Simulation summary

Q: What does r2SCAN+U give for KCuMg3V3O12 (C2/c)?
A: The calculated energy band gap is 1.78 eV.

Task: estimate the HSE06 result for triclinic CoV2O6.
Answer: volume per atom 11.2 Å^3/atom
As measured, it has a volume of 11.04 Å³/atom (diffraction).

Task: estimate the r²SCAN result for BaB2Se6 (Cmce, orthorhombic).
Answer: E_form -0.70 eV/atom

Task: estimate the r2SCAN+U result for RbLiFe2Si4O12 (C2, monoclinic).
Answer: E_form -2.59 eV/atom

Task: estimate the r²SCAN result for Ca3ScAl8 (P-4m2).
Answer: theoretical density 2.60 g/cm³, energy above the convex hull of competing phases 23 meV per atom, E_coh 3.63 eV/atom and density of states at the Fermi level 0.43 per eV per atom

Q: What does r²SCAN give for the (221) surface of Fe3B2 (P4/mbm, tetragonal)?
A: The specific surface energy is 2.85 J/m^2.

Q: What does r2SCAN+rVV10 give for TeF4 (P2_12_12_1, orthorhombic)?
A: The theoretical density is 4.78 g/cm³, the energy above the convex hull of competing phases is -196 meV per atom and the E_coh is 3.48 eV/atom.
In the lab, it shows a density of 4.22 g/cm³ (orthorhombic, single crystal, pycnometry).

Task: estimate the r²SCAN result for the (041) surface of Zr2CuGe4 (Cmcm, orthorhombic).
Answer: E_vac − EF 4.79 eV

Task: estimate the r²SCAN result for the (11-21) surface of Ti7Ni3 (P6_3mc, hexagonal) (without spin polarization).
Answer: specific surface energy 2.13 J/m^2

Q: What does r2SCAN+rVV10 give for Ca4SbAsO (I4mm, tetragonal)?
A: The shear modulus μ is 40 GPa and the E is 97 GPa.

Q: What does r²SCAN give for Mg15HgIn4 (P4/mmm)?
A: The net spin moment is 0.00 μB per atom.

Q: What does r²SCAN give for Zr6CoBi2 (P-62m, hexagonal)?
A: The theoretical density is 8.57 g/cm³, the energy above the convex hull of competing phases is -42 meV per atom, the E_coh is 5.22 eV/atom and the density of states at the Fermi level is 0.66 per eV per atom.

Q: What does r²SCAN give for the (010) surface of Sc4Se3S (Cmmm, orthorhombic)?
A: The specific surface energy is 0.55 J/m^2.

Task: estimate the r²SCAN result for Y3NiAlSe7 (P6_3, hexagonal).
Answer: net spin moment 0.00 μB per atom

Q: What does r²SCAN give for TlNi2S2 (I4/mmm) (no spin)?
A: The theoretical density is 7.04 g/cm³, the E_coh is 3.85 eV/atom and the density of states at the Fermi level is 0.874 per eV per atom.

Q: What does r²SCAN give for the (10-1) surface of Al2VO5 (C2/c)?
A: The specific surface energy is 1.17 J/m^2.

Q: What does r²SCAN give for TiVCu (P4/nmm, tetragonal)?
A: The E_form is -0.10 eV/atom.

Q: What does r²SCAN give for the (110) surface of C15 ThMg2?
A: The E_vac − EF is 3.61 eV.

Q: What does derived from r2SCAN and from AFQMC on cohesion (with the RPA's size correction) give for Mg2ZnP2 (P3m1)?
A: The volumetric cohesive energy from auxiliary-field quantum Monte Carlo is 0.161 eV/Å³.

Task: estimate the r2SCAN+rVV10 result for Cd2SnSe4 (Imma, orthorhombic).
Answer: calculated energy band gap 0.00 eV

Q: What does r²SCAN give for the (110) surface of Sc3Au4Zn2 (I4/mmm)?
A: The specific surface energy is 1.02 J/m^2.

Q: What does r²SCAN give for OsGa3 (P4_2/mnm, tetragonal)?
A: The volume per atom is 17.9 Å^3/atom.

Task: estimate the r²SCAN result for the (10-13) surface of Ti2Mn3Si (P6_3/mmc, hexagonal).
Answer: specific surface energy 2.29 J/m^2

Q: What does r2SCANh give for Ba2Sc2O5 (Pbam, orthorhombic)?
A: The E_form is -3.44 eV/atom.